When SnAg2 (space group No. 63) is calculated with DFT (r2SCAN), the mean atomic volume is 20.1 Å³/atom.
When W3Ta (space group No. 71) is calculated with SevenNet-l3i5 (machine-learned potential), the mean atomic volume is 16.5 Å³/atom.
When SnZrTiS6 (space group No. 8) (+0.8% biaxial strain in the (001) plane) is calculated with rVV10, the mean atomic volume is 22.7 Å³/atom.
We ran hybrid DFT (HSE06) on Hg3ZnSe2Te2 (space group R3m) and found that its mean atomic volume is 30.8 Å³/atom.
When Cu4Si (space group No. 121) is calculated with hybrid DFT (HSE06), the mean atomic volume is 13.6 Å³/atom.
When SnZnCo2 (space group No. 225) (+0.8% biaxial strain in the (110) plane) is calculated with DFT (PBEsol), the mean atomic volume is 13.0 Å³/atom.
When AlNi4PdP (space group No. 123) is calculated with r²SCAN+rVV10, the mean atomic volume is 11.8 Å³/atom.
We ran PET-OMat-S+D3(BJ) (machine-learned potential) on BiSb3Se6 (space group No. 31) and found that its mean atomic volume is 26.6 Å³/atom.
We ran hybrid DFT (HSE06) on Al2Ga2P3Sb (space group No. 5) (at 3 GPa) and found that its mean atomic volume is 21.6 Å³/atom.
When Sn4AgIr (space group No. 123) is calculated with optB88-vdW, the mean atomic volume is 24.2 Å³/atom.
We ran DFT (LDA) on Tl2MgCaBrCl5 (space group No. 1) (remark: doubtful) and found that its mean atomic volume is 25.3 Å³/atom.
When Sn2TiO6 (space group No. 162) is calculated with DFT (LDA), the mean atomic volume is 11.1 Å³/atom.
When B2CSe (space group No. 122) is calculated with DFT (r2SCAN), the mean atomic volume is 9.8 Å³/atom.
We ran PET-OMAD-S (machine-learned potential) on GaIn2YN4 (space group No. 25) and found that its mean atomic volume is 14.9 Å³/atom.
We ran HISS on TiYN2 (space group No. 12) and found that its mean atomic volume is 11.5 Å³/atom.
We ran OFR2 on TiScO (space group No. 129) and found that its mean atomic volume is 13.1 Å³/atom.
We ran DFT (r2SCAN) on ZrPbO3 (space group No. 46) and found that its mean atomic volume is 15.4 Å³/atom. Experimentally, ZrPbO3 (Pbam) has a volume of 14.27 Å³/atom (100 K, diffraction).
When Al4AsSb3 (space group No. 38) (at 2 GPa) is calculated with revTPSS, the mean atomic volume is 26.9 Å³/atom.
When RbCs3Te2 (space group No. 115) (at 0.5 GPa) is calculated with mBEEF, the mean atomic volume is 56.9 Å³/atom.
We ran PET-MAD-S 1.6 (machine-learned potential) on PtIrW2 (space group No. 65) and found that its mean atomic volume is 15.1 Å³/atom.
When LiRbGeF6 (space group No. 149) is calculated with r²SCAN+D3(BJ)-ATM, the mean atomic volume is 15.2 Å³/atom.
When Zr4Hf (space group No. 71) is calculated with MACE-MPA-0 (machine-learned potential), the mean atomic volume is 22.9 Å³/atom.
When GaBP2 (space group P-4m2) (+0.5% uniaxial strain along [001]) is calculated with DFT (r2SCAN), the mean atomic volume is 15.7 Å³/atom.
We ran DFT (r2SCAN) on CdCaBr2 (space group No. 166) (remark: doubtful: two programs disagree under PBEsol) and found that its mean atomic volume is 37.8 Å³/atom.